Calculated properties

We ran rev-vdW-DF2 on WMo3Te8 (Imm2) (-2.4% uniaxial strain along [010]) (remark: doubtful) and found that its average electron effective mass is 0.47 m_0.
We ran WC on Eu2ZnAl3 (R-3m) and found that its maximum atom-resolved spin moment is 7.062 μB.
When RuZrMo4N6 (P3m1) is calculated with MACE-MPA-0 (machine-learned potential), the min. optical phonon freq. at Γ (imag. as negative) is 60.98 cm⁻¹.
When ZnPt (P213) is calculated with TPSS, the DOS near EF (about ±0.2 eV) is 0.401 states/eV per atom.
We ran rSCAN on CaPb2 (P63/mmc) and found that its atomic volume is 32 A^3/atom.
We ran PET-OMat-S (machine-learned potential) on PdCoNi6 (P4/mmm) and found that its formation energy per atom is 0.0 eV per atom.
We ran HSE06@PBE on 4H-ZnS (+0.8% biaxial strain in the (10-10) plane) and found that its calculated minimum vertical band gap is 3.360 eV. Experiment gives unstrained ZnS (4H, P63mc) a band gap of 3.85 eV.
We ran DFT-PBEsol on BaCaSn2O6 (P4/mmm) (on the lattice of SrCaSn2O6) and found that its ⟨dNN⟩ is 2.171 Å and its mean distance between the barium site and the 12 closest atoms is 2.896 Å.
We ran DFT-r2SCAN on Pt3Pd3GeSi2 (P-62m) and found that its DOS near EF (about ±0.2 eV) is 0.181 states/eV per atom.
When Cu2ZnSnS4 (I-42m) (+2.4% biaxial strain in the (100) plane) is calculated with DFT-PBE (remark: doubtful), the out-of-plane strain normal to (100) is -2.999 %.
We ran DFT-PBE on ordered Cd0.5Zn0.5Te (P3m1) (-3% uniaxial strain along [11-20]) and found that its min. optical phonon freq. at Γ (imag. as negative) is 30.57 cm⁻¹.
When HfW2NbC4 (Pmm2) is calculated with DFT-PBEsol, the atomic volume is 11 A^3/atom.
When NiMn (P4/mmm) is calculated with DFT-PBE, the DOS near EF (about ±0.4 eV) is 0.918 states/eV per atom and the maximum atom-resolved spin moment is 2.722 μB.
When Tl3Cu5O4 (C2) is calculated with PBEsol+U+D3(BJ) (remark: doubtful), the average electron effective mass is 1.22 m_0.
We ran DFT-PBEsol on Ir5PdGe2Si (Amm2) and found that its calculated band gap is 0.0 eV.
We ran DFT-PBEsol on Pb2AsTaO6 (Amm2) and found that its density is 8.732 g/cm3, its ⟨dNN⟩ is 1.959 Å, its a-axis lattice constant is 8.148 Å, its lattice constant b is 5.776 Å, its c-axis length is 6.193 Å and its mean distance between the arsenic site and the 6 closest atoms is 2.158 Å.
We ran PET-OMat-S (machine-learned potential) on ordered Si0.5Ge2.5N4 (Pm) (-1.5% biaxial strain in the (001) plane) and found that its elastic strain energy is 6.432 meV/atom and its avg. in-plane stress (+ = tension) is -5.585 GPa.
We ran DFT-PBE on GeSc2Te4 (Cmme) and found that its atomic volume is 29 A^3/atom.
When GaTe (R3m) is calculated with PET-MAD-S 1.6 (machine-learned potential) (remark: doubtful: it includes the strain energy of another functional's geometry), the formation energy per atom is -0.5 eV per atom. As measured, GaTe (C2/m) has a formation enthalpy of -78.8 kJ/mol (298 K, calorimetry).
We ran GFN1-xTB (tight binding) on Ga2AlAs3 (Imm2) (+1% biaxial strain in the (001) plane) and found that its min. optical phonon freq. at Γ (imag. as negative) is 62.10 cm⁻¹.
When Cr2Se3 (R-3) is calculated with DFT (LDA), the DOS near EF (about ±0.2 eV) is 0.157 states/eV per atom and the maximum atom-resolved spin moment is 2.898 μB. As measured, it has an ordered moment of 2.6 μB (for Cr, 6.5 K, quoted from the magnetic structure study of Adachi et al.).
When Zr7P4O8 (P-1) (+1.5% uniaxial strain along [010], other dimensions held) is calculated with DFT-r2SCAN, the calculated minimum vertical band gap is 1.117 eV.
We ran HSEsol on a sheet of Bi2SeTe2 and found that its calculated minimum vertical band gap is 1.679 eV.
When Ca2BiTaO6 (I4/m) is calculated with DFT-PBE, the average electron effective mass is 0.66 m_0.